Computed values

formula; space group; case; method; remark; result; expt.
Ba2Au3Ge; Pmm2, #25; neutral V_{Au} (next to 1 Au and 2 Ge), 24-atom cell; hybrid DFT (HSE06); -; density of states within about 0.4 eV of the Fermi level 0.457 states/eV per atom; -
NbTa6W2; Immm; -; SCAN+rVV10; doubtful: it includes the strain energy of another functional's geometry; energy of mixing from NbW8 and NbTa8 in the I4/mmm structure -44.43 meV/atom; -
RuCu8Al3; P3m1, #156; -; DFT (r2SCAN); -; density of states within about 0.4 eV of the Fermi level 0.346 states/eV per atom; -
CuHg2GaTe4; I-4; neutral Te-on-Hg antisite (site 1 of 2), 32-atom cell, from the pure elements; r2SCAN+SOC; doubtful: it includes the strain energy of another functional's geometry; formation energy 1.76 eV; -
ScHf4N5; R-3m, #166; neutral V_{N} (site 3 of 3), 30-atom cell; DFT (r2SCAN); -; "mean outward shift of the defect site's first shell of neighbours 0.068 Å; largest shift of a host atom 0.091 Å"; -
Sc6O5; C2/m, #12; neutral V_{O} (site 3 of 3), 33-atom cell; r2SCAN+rVV10; -; density of states within about 0.4 eV of the Fermi level 0.478 states/eV per atom; -
cubic antiperovskite Ca3GeO; Pm-3m; C substituting for O, 1 in 8; hybrid DFT (HSE06); doubtful: the moment doesn't fit the electron count, so bands are partly filled on this k-mesh; "calculated widest gap near the Fermi level 0.407 eV; calculated gap between filled and empty levels 0.000 eV; net spin moment of the cell 1.25 μB; largest spin moment on one atom 0.178 μB"; undoped Ca3GeO (Imma): band gap 0.8 eV (powder, diffuse reflectance)
LaIrRhSnP; P4/nmm, #129; (100) facet, 6.2 Å film; hybrid DFT (HSE06); doubtful: it includes the strain energy of another functional's geometry; surface energy 1.17 J/m2; -
BaNiCu2; R3m, #160; (11-20) facet, 8.3 Å film; DFT-PBEsol; -; surface energy 1.02 J/m2; -
Ag2HgSI2; Cmc2_1, #36; (100) facet, 6.8 Å film; hybrid DFT (HSE06); -; calculated band gap 2.59 eV; -
MoSTe; P63mc; N substituting for S, 1 in 8; r2SCAN+D3(BJ); doubtful: the moment doesn't fit the electron count, so bands are partly filled on this k-mesh; "net spin moment of the cell 0.558 μB; largest spin moment on one atom 0.134 μB"; -
SnAgAuInBi; P3m1; -; DFT (r2SCAN); -; "density 8.668 g/cm³; mean distance to the nearest neighbour 2.789 Å; lattice constant a 4.667 Å; lattice constant c 15.18 Å; mean distance from Au to its 5 nearest neighbours 2.754 Å; mean distance from Ag to its 5 nearest neighbours 2.828 Å"; -
NbV3O8; C2/m; -; r2SCAN-L; doubtful: it includes the strain energy of another functional's geometry; energy of mixing from VO2 and NbO2 in the Cmcm structure -22.86 meV/atom; -
ordered MnGaAl0.25In0.75; Imm2, #44; -; DFT (r2SCAN); "not the ground state; doubtful"; bulk modulus 61 GPa; -
SrPdAg4; P-6m2; neutral O interstitial, 36-atom cell, from the pure elements; hybrid DFT (HSE06); doubtful: it includes the strain energy of another functional's geometry; formation energy -1.78 eV; -
V2Co2Zn; P4/mbm; (100) surface, 10.1 Å film; DFT (r2SCAN); doubtful; surface energy 2.53 J/m2; -